DFT results

At the M06-2X level, CS<sub>14</sub> (space group R-3m, no. 166) (+3% biaxial strain in the (0001) plane, other dimensions held) shows a computed smallest direct gap of 6.118 eV.
At the PBEsol level, B3 BeS (+1% biaxial strain in the (001) plane) shows a computed smallest direct gap of 5.489 eV.
According to HSE06, Cu<sub>2</sub>HgSiS<sub>4</sub> (space group I-42m, no. 121) (at 2 GPa) has a computed smallest direct gap of 1.748 eV and a hole mass (harmonic mean over directions) of 0.500 m_e.
At the DD-RSH-CAM level, Ca<sub>6</sub>SO<sub>2</sub>Cl<sub>6</sub> (space group P-31m, no. 162) shows a computed smallest direct gap of 7.114 eV.
At the LC-ωPBE level, Bi<sub>2</sub>TaAsO<sub>8</sub> (space group P2/c, no. 13) shows a computed smallest direct gap of 9.989 eV.
Experiment gives unstrained Ge2SSe (alloy, Pnma) a smallest direct gap of 1.38 eV (polarised absorption and photoreflectance). At the HSE06@PBE level, Ge2SSe (space group Pmn21) (+1.6% biaxial strain in the (010) plane) shows a computed smallest direct gap of 1.854 eV.
According to PBEsol, PbBiAsO5 (space group P-1) has a computed smallest direct gap of 3.089 eV.
Experiment gives unstrained ZnV2O6 (C2/m) a smallest direct gap of 2.6 eV (powder, diffuse reflectance). At the PBEsol level, brannerite-type ZnV2O6 (space group C2/m) (-1.5% biaxial strain in the (010) plane) shows a computed smallest direct gap of 2.130 eV.
According to HSE06+D3(BJ), MgCdSn4O6 (space group Pm) (+2% biaxial strain in the (001) plane) has a computed smallest direct gap of 1.724 eV.
According to r2SCAN+D3(BJ), CuC2N3 (space group Cmcm) (+2.4% shear strain between [001] and [100]) has a computed smallest direct gap of 2.428 eV.
At the RS-DDH level, Ge2S3H2 (space group R-3) shows a computed smallest direct gap of 4.475 eV.
According to evGW0@PBEsol, C2N2S2Se (space group Pnma) (at 1.5 GPa) has a computed smallest direct gap of 4.248 eV.
At the r2SCAN+D3(BJ) level, Cs<sub>2</sub>PoI<sub>6</sub> (space group Fm-3m, no. 225) (+1.5% biaxial strain in the (110) plane) shows a computed smallest direct gap of 2.029 eV.
According to HSE06, Ba2SrSn2O7 (space group I4/mmm) (at 15 GPa) has a computed smallest direct gap of 5.223 eV and a hole mass (harmonic mean over directions) of 1.885 m_e.
At the rVV10 level, C<sub>10</sub>H<sub>4</sub>Cl<sub>5</sub>NO<sub>2</sub>S (space group P-1, no. 2) (-3% uniaxial strain along [001]) shows a computed smallest direct gap of 2.002 eV.
According to HSE06, CaTiP2O8 (space group C2/m, no. 12) has a computed smallest direct gap of 4.084 eV and a median energy of the optical transitions of 11.60 eV.